Computed values

ordered RhZn2Ge0.5Si0.5 (P-6m2, #187)
functional: SOGGA
electronic DOS in a window of about ±0.2 eV centered on the Fermi energy: 0.197 states/eV per atom

Fe2P-type Pt2Ge (P-62m)
functional: LAK
electronic DOS in a window of about ±0.2 eV centered on the Fermi energy: 0.196 states/eV per atom

half-Heusler CuMgBi
functional: PBEsol
electronic DOS in a window of about ±0.2 eV centered on the Fermi energy: 0.193 states/eV per atom
mean Fermi speed: 7.879 10⁵ m/s

ZrRuGa (P-62m, #189)
functional: PBEsol
electronic DOS in a window of about ±0.2 eV centered on the Fermi energy: 0.302 states/eV per atom
polycrystalline shear modulus in the Voigt-Reuss-Hill approximation: 95.03 GPa
isotropic Young's modulus in the Voigt–Reuss–Hill (VRH) scheme: 243.2 GPa
C11: 308.4 GPa
C12: 125.5 GPa
C13: 137.9 GPa

Sr2Rh (Fm-3m)
functional: r2SCAN
electronic DOS in a window of about ±0.2 eV centered on the Fermi energy: 0.949 states/eV per atom
mean Fermi speed: 3.343 10⁵ m/s

BaRuN (P42/mmc, #131)
functional: MS-B86bl
electronic DOS in a window of about ±0.2 eV centered on the Fermi energy: 0.449 states/eV per atom

W2RuAl (Cmmm, #65)
functional: PBEsol
electronic DOS in a window of about ±0.2 eV centered on the Fermi energy: 0.802 states/eV per atom
orientationally averaged unscreened plasma frequency: 6.088 eV
⟨ρλ⟩ (orientational average): 7.256 10⁻¹⁶ Ω m²

Ta2NbRu (P4/mmm, #123), (100) in-plane biaxial strain of -2.25%
functional: rev-vdW-DF2
electronic DOS in a window of about ±0.2 eV centered on the Fermi energy: 0.523 states/eV per atom
mean Fermi speed: 5.471 10⁵ m/s
energy relative to the unstrained structure: 18.86 meV per atom
⟨σ∥⟩ (tension positive): -8.442 GPa

YRh (P63/mmc)
functional: optPBE-vdW
electronic DOS in a window of about ±0.2 eV centered on the Fermi energy: 0.447 states/eV per atom
mean Fermi speed: 4.458 10⁵ m/s
orientationally averaged unscreened plasma frequency: 3.562 eV
bare in-plane plasma frequency ωp,ab: 3.493 eV
ħω_p,c: 3.698 eV
⟨ρλ⟩ (orientational average): 19.32 10⁻¹⁶ Ω m²

ZrMoSe2Te2 (P-6m2, #187)
functional: rVV10+SOC
electronic DOS in a window of about ±0.2 eV centered on the Fermi energy: 0.597 states/eV per atom

CeSH (P63/mmc, #194)
functional: LDA
electronic DOS in a window of about ±0.2 eV centered on the Fermi energy: 2.103 states/eV per atom
spin polarisation in the vicinity of the Fermi level: 79.28 %
maximum atom-resolved spin moment: 0.799 μB

Hf2IrAl3 (R-3m, #166)
functional: SCAN
electronic DOS in a window of about ±0.2 eV centered on the Fermi energy: 0.541 states/eV per atom

La2PtAg (P4/mmm, #123)
functional: TM
electronic DOS in a window of about ±0.2 eV centered on the Fermi energy: 0.990 states/eV per atom
mean Fermi speed: 4.242 10⁵ m/s

Co2B (I4/mcm, #140), (001) biaxial strain, ε∥ = +1.6%, ε⊥ = 0
functional: PBEsol
electronic DOS in a window of about ±0.2 eV centered on the Fermi energy: 1.133 states/eV per atom
spin polarisation in the vicinity of the Fermi level: -52.07 %
maximum atom-resolved spin moment: 1.022 μB
energy relative to the unstrained structure: 9.256 meV per atom
⟨σ∥⟩ (tension positive): 10.27 GPa
measured: unstrained Co2B (I4/mcm): ordered moment 0.764 μB (for Co, saturation magnetization)

TaRhCoCu (F-43m, #216)
functional: r2SCAN+rVV10
electronic DOS in a window of about ±0.2 eV centered on the Fermi energy: 0.265 states/eV per atom
mean Fermi speed: 4.171 10⁵ m/s

NbAu2 (P6/mmm, #191)
functional: HISS+SOC
electronic DOS in a window of about ±0.2 eV centered on the Fermi energy: 0.211 states/eV per atom
mean Fermi speed: 7.952 10⁵ m/s

Hf4C2SbP (P-6m2, #187)
functional: HISS
electronic DOS in a window of about ±0.2 eV centered on the Fermi energy: 0.369 states/eV per atom

VIr2Zn (P4/mmm)
functional: vdW-DF-cx
electronic DOS in a window of about ±0.2 eV centered on the Fermi energy: 0.755 states/eV per atom
mean Fermi speed: 4.923 10⁵ m/s

Y4AgAl3 (Pmmm, #47), lattice parameters set to Sc4AgAl3 values
functional: SOGGA
electronic DOS in a window of about ±0.2 eV centered on the Fermi energy: 0.607 states/eV per atom

Hf3Co4Zn (R-3m, #166)
functional: r2SCAN
electronic DOS in a window of about ±0.2 eV centered on the Fermi energy: 0.354 states/eV per atom
spin polarisation in the vicinity of the Fermi level: 51.42 %
maximum atom-resolved spin moment: 1.103 μB

CaLaIr (I4mm)
functional: WC
remark: doubtful
electronic DOS in a window of about ±0.2 eV centered on the Fermi energy: 0.683 states/eV per atom
mean Fermi speed: 2.377 10⁵ m/s

InMg (P4/mmm)
functional: HISS
electronic DOS in a window of about ±0.2 eV centered on the Fermi energy: 0.310 states/eV per atom

Si5C (P3m1, #156)
functional: WC
electronic DOS in a window of about ±0.2 eV centered on the Fermi energy: 0.117 states/eV per atom

Hf2Nb2CN3 (Cmmm, #65)
functional: r2SCAN+SOC
electronic DOS in a window of about ±0.2 eV centered on the Fermi energy: 0.302 states/eV per atom